DFT results

strontium orthostannate (Sr2SnO4) (No. 70); r2SCAN; cell parameter a: 6.841 Å; b-axis lattice constant: 11.02 Å; lattice parameter c: 13.12 Å; ρ_calc: 4.809 g/cm^3; average nearest-neighbour interatomic distance: 2.113 Å
Hf3NbC2Si2 (No. 156), +3% strain applied along the [1-100] axis; r2SCAN; cell parameter a: 3.312 Å; lattice parameter c: 13.03 Å; ρ_calc: 9.699 g/cm^3; average nearest-neighbour interatomic distance: 2.373 Å; smallest first-neighbour distance of silicon: 2.689 Å; largest Si–ligand distance in the first coordination shell: 2.790 Å
GeSbTe3 (R3m); r²SCAN+rVV10; cell parameter a: 4.097 Å; lattice parameter c: 31.29 Å; ρ_calc: 6.322 g/cm^3; average nearest-neighbour interatomic distance: 2.927 Å; smallest first-neighbour distance of germanium: 2.797 Å; largest Ge–ligand distance in the first coordination shell: 3.121 Å
W3ZrS7Te (No. 156), -1.6% biaxial strain parallel to (0001); r²SCAN+D3(BJ); cell parameter a: 3.249 Å; lattice parameter c: 25.28 Å; ρ_calc: 7.147 g/cm^3; average nearest-neighbour interatomic distance: 2.462 Å; smallest first-neighbour distance of sulfur: 2.403 Å; largest S–ligand distance in the first coordination shell: 2.502 Å
HfAlNbN3 (No. 156); r2SCAN; cell parameter a: 3.068 Å; lattice parameter c: 7.631 Å; ρ_calc: 9.088 g/cm^3; average nearest-neighbour interatomic distance: 2.118 Å
Mn2NiIn3 (P4/mmm), +2% biaxial strain in the (110) plane; PBEsol; cell parameter a: 3.006 Å; lattice parameter c: 10.89 Å; ρ_calc: 8.664 g/cm^3; average nearest-neighbour interatomic distance: 2.739 Å; smallest first-neighbour distance of nickel: 2.664 Å; largest Ni–ligand distance in the first coordination shell: 3.006 Å
orthorhombic BaSi2 (Pnma), +3.6% biaxial strain in the (100) plane; r2SCAN; cell parameter a: 8.793 Å; b-axis lattice constant: 6.992 Å; lattice parameter c: 12.01 Å; ρ_calc: 3.481 g/cm^3; average nearest-neighbour interatomic distance: 2.736 Å; smallest first-neighbour distance of silicon: 2.397 Å; vs expt.: BaSi2 (Pnma): a = 8.92, b = 6.75, c = 11.57 Å (diffraction, on the paper's own axes); unstrained BaSi2 (orthorhombic BaSi2 type, Pnma): density 3.68 g/cm³
silica (SiO2) (No. 19), +1% biaxial strain parallel to (010); r2SCAN; cell parameter a: 6.999 Å; b-axis lattice constant: 7.124 Å; lattice parameter c: 7.067 Å; ρ_calc: 2.265 g/cm^3; average nearest-neighbour interatomic distance: 1.612 Å; smallest first-neighbour distance of silicon: 1.612 Å; vs expt.: unstrained SiO2 (amorphous, fused quartz glass): density 2.2 g/cm³ (293 K)
tungsten trioxide (WO3) (No. 60), +1.2% strain applied along the [001] axis; HSE06; cell parameter a: 7.409 Å; b-axis lattice constant: 7.812 Å; lattice parameter c: 7.647 Å; ρ_calc: 6.958 g/cm^3; average nearest-neighbour interatomic distance: 1.781 Å; smallest first-neighbour distance of tungsten: 1.746 Å; vs expt.: unstrained WO3 (rhombic, Pbcn): density 7.16 g/cm³
CoNiAl3 (No. 44), +1% biaxial strain parallel to (100); r2SCAN; cell parameter a: 2.743 Å; b-axis lattice constant: 3.688 Å; lattice parameter c: 12.90 Å; ρ_calc: 5.056 g/cm^3; average nearest-neighbour interatomic distance: 2.414 Å; smallest first-neighbour distance of cobalt: 2.410 Å
Cu3AgZn2Si2Te8 (No. 5), +0.5% biaxial strain parallel to (010); r2SCAN; cell parameter a: 8.560 Å; b-axis lattice constant: 11.99 Å; lattice parameter c: 8.573 Å; ρ_calc: 5.684 g/cm^3; average nearest-neighbour interatomic distance: 2.581 Å; smallest first-neighbour distance of copper: 2.546 Å
Hf2Ta3Sb4 (No. 8); r2SCAN; cell parameter a: 14.71 Å; b-axis lattice constant: 3.619 Å; lattice parameter c: 10.34 Å; ρ_calc: 11.52 g/cm^3; average nearest-neighbour interatomic distance: 2.839 Å; β (conventional cell): 133.4 degrees